Computed values

## InBi (P2/m), P2/m order with 50% unlike pairs
HSE06 hybrid DFT results
remark: doubtful: it includes the strain energy of another functional's geometry
heat of formation: 0.0 eV atom⁻¹

## BaSb3 (#14)
DFT-LDA results
heat of formation: -0.5 eV atom⁻¹

## Ni5PdSi3 (#38)
BLYP results
remark: doubtful: it includes the strain energy of another functional's geometry
heat of formation: -0.3 eV atom⁻¹

## Ca3PdGa3Ge2 (#189)
r2SCAN meta-GGA results
heat of formation: -0.7 eV atom⁻¹

## ordered In0.5Ga0.5Bi (#40)
MACE-MPA-0 (machine-learned potential) results
heat of formation: 0.0 eV atom⁻¹

## Fe5AlSi4 (P4/mmm)
r2SCAN meta-GGA results
remark: doubtful
heat of formation: -0.3 eV atom⁻¹

## Pt3Au2Ga2 (#166)
optB88-vdW results
remark: doubtful: it includes the strain energy of another functional's geometry
heat of formation: -0.3 eV atom⁻¹

## Sr2ZrPbO6 (#14)
MS1 results
remark: doubtful: it includes the strain energy of another functional's geometry
heat of formation: -2.6 eV atom⁻¹

## TiMoCN (R3m)
PET-MAD-S 1.6 (machine-learned potential) results
heat of formation: -0.9 eV atom⁻¹

## In4BiS3 (#139)
PET-MAD-S 1.6 (machine-learned potential) results
heat of formation: -0.4 eV atom⁻¹

## YAl2GaN4 (#65)
RPA@r2SCAN results
heat of formation: -1.0 eV atom⁻¹

## Cs2CdPH (P21/m)
HSE06 hybrid DFT results
remark: doubtful: it includes the strain energy of another functional's geometry
heat of formation: -0.3 eV atom⁻¹

## MgRuGa (Amm2)
vdW-DF-cx results
heat of formation: -0.2 eV atom⁻¹

## ordered AsSbS1.5Te1.5 (#10)
BEEF-vdW results
heat of formation: 0.0 eV atom⁻¹

## Sr5TaSb3O15 (P3m1)
GGA-PBEsol results
heat of formation: -2.4 eV atom⁻¹

## ordered RbCuS0.5Te0.5 (#38)
PET-OMAD-S (machine-learned potential) results
heat of formation: -0.6 eV atom⁻¹

## TaFe2B (#63)
MACE-MPA-0 (machine-learned potential) results
heat of formation: -0.5 eV atom⁻¹

## BaScP2O8 (#164)
GGA-PBEsol results
heat of formation: -2.7 eV atom⁻¹

## carbon dioxide (CO2) (#136), started as P41212
r2SCAN+D3(BJ) results
heat of formation: -1.4 eV atom⁻¹

## RbKNaBi (#186)
DFT-LDA results
heat of formation: -0.4 eV atom⁻¹

## Zr2NiSi3 (#194)
GGA-PBEsol results
heat of formation: -0.8 eV atom⁻¹

## Sr2TeSe2 (I4/mmm)
r2SCAN meta-GGA results
heat of formation: -1.8 eV atom⁻¹

## Cs2MnF2Cl4 (I4/mmm)
GGA-PBEsol results
heat of formation: -1.9 eV atom⁻¹

## InGa3PAs3 (Pmm2)
r2SCAN meta-GGA results
heat of formation: -0.4 eV atom⁻¹

## AuMnZrS4 (Imma)
PET-OMat-S (machine-learned potential) results
heat of formation: -0.8 eV atom⁻¹

## Sn3HfO8 (#21)
GGA-PBEsol results
heat of formation: -2.1 eV atom⁻¹

## W2Ru5Co (#38)
HSE06 hybrid DFT results
heat of formation: 0.0 eV atom⁻¹

## LaOs2Zn2C (#123)
r2SCAN+rVV10 results
heat of formation: -0.2 eV atom⁻¹

## ZrW2C2 (Immm)
PET-MAD-S 1.6 (machine-learned potential) results
heat of formation: -0.3 eV atom⁻¹

## Heusler TiCo2Al (#225)
HSE06 hybrid DFT results
remark: doubtful
heat of formation: -0.6 eV atom⁻¹
measured: formation enthalpy = -220 kJ/mol, or -0.57 eV/atom (powder, 298 K, high-temperature direct synthesis calorimetry)

## LiFeHfTiO6 (#146)
GGA-PBEsol results
heat of formation: -2.6 eV atom⁻¹

## La2Co2Sn (#166)
HSE06 hybrid DFT results
heat of formation: 0.0 eV atom⁻¹